crystal, space group, case, functional, remark, result, experimental value
Mo2Ru4AgAl, R-3m, on the lattice of Mo2Ru4CuAl, DFT (PBEsol), -, resistivity ρ at 300 K 49.8 μΩ-cm, -
NaCl2, I4/mmm, -, hybrid DFT (HSE06), -, ΔE_f -1.27 eV atom⁻¹, -
titanite-type CaGe2O5, C2/c, -, rigid-ion Morse (force field), -, average volume per atom 11.8 Å³ per atom, CaGe2O5 (P1): volume = 11.28 Å³/atom (diffraction)
WMoV2O10, P-4, -, r2SCAN+D3(BJ), not the ground state, average volume per atom 13.0 Å³ per atom, -
TiSi3C4, P-4m2, -, DFT (r2SCAN), doubtful, average electron effective mass 0.38 m_e, -
CoMn, Pmma, under 2 GPa, DFT (PBEsol), without LO-TO splitting, highest-frequency Γ mode without LO–TO splitting 327 cm^-1, -
Ga3BAs4, R3m, -, AM05, doubtful: it includes the strain energy of another functional's geometry, ΔE_f -0.10 eV atom⁻¹, -
InMn2CuS4, I-42m, -, MACE-MPA-0+D3(BJ) (machine-learned potential), -, bulk modulus K 64 GPa, -
powellite (MoCaO4), -, -, hybrid DFT (HSE06), -, ΔE_f -2.55 eV atom⁻¹, "formation enthalpy = -1541.4 kJ/mol (single crystal, 298 K)"
Cu2NiCoRu2Ti6, I4mm, -, DFT (PBEsol), -, ΔE_f -0.40 eV atom⁻¹, -
ikunolite (Bi4S3), -, -, DFT (PBEsol), -, bulk modulus K 43 GPa, -
Ir5V3, Amm2, -, r2SCAN-L, doubtful: it includes the strain energy of another functional's geometry, ΔE_f -0.49 eV atom⁻¹, -
InCsS2, C2/c, in the CsGaS2 lattice, GW (G0W0@HSE06), -, calculated min. direct gap 4.481 eV, -
Ta2TiBaO8, P-3m1, -, DFT (PBEsol), doubtful, hole effective mass (harmonic mean over directions) 2.808 m_e, -
YLiTe2, I4_1/amd, -, r2SCAN+D3(BJ)-ATM, -, lowest optical-branch frequency at the BZ center (negative for an imaginary mode) 52.91 cm^-1, -
CuRuLa2C, P4/mmm, -, r2SCAN+rVV10, -, DOS within ~0.2 eV of E_F 0.501 states/eV per atom, -
Zr3N, P6_322, -, hybrid DFT (HSE06), -, lowest optical-branch frequency at the BZ center (negative for an imaginary mode) 112.4 cm^-1, -
WPt3Zn2, P4/mmm, -, hybrid DFT (HSE06), -, DOS within ~0.2 eV of E_F 0.344 states/eV per atom; Hill-averaged shear modulus G_H 95.20 GPa; E_Hill 247.6 GPa; elastic constant C11 409.4 GPa; elastic constant C12 52.80 GPa; elastic constant C13 161.2 GPa, -
RhTiGe, P6_3/mmc, -, OFR2, -, DOS within ~0.2 eV of E_F 0.609 states/eV per atom, -
hcp Al, P6_3/mmc, -, HISS, without LO-TO splitting, highest-frequency Γ mode without LO–TO splitting 317 cm^-1, -
SnAgBa, P6_3/mmc, -, r2SCAN+SOC, -, ΔE_f -0.53 eV atom⁻¹, -
KAuF4, I4/mcm, -, DD-RSH-CAM, -, calculated min. direct gap 9.173 eV, -
LiRhS2, P-3m1, -, DFT (LDA), -, ΔE_f -0.98 eV atom⁻¹, -
ScMgNO, P4/mmm, -, PET-OMAD-S (machine-learned potential), -, Hill-averaged shear modulus G_H 141.2 GPa; E_Hill 336.3 GPa; elastic constant C11 373.4 GPa; elastic constant C12 70.14 GPa; elastic constant C13 101.5 GPa; elastic constant C33 339.8 GPa, -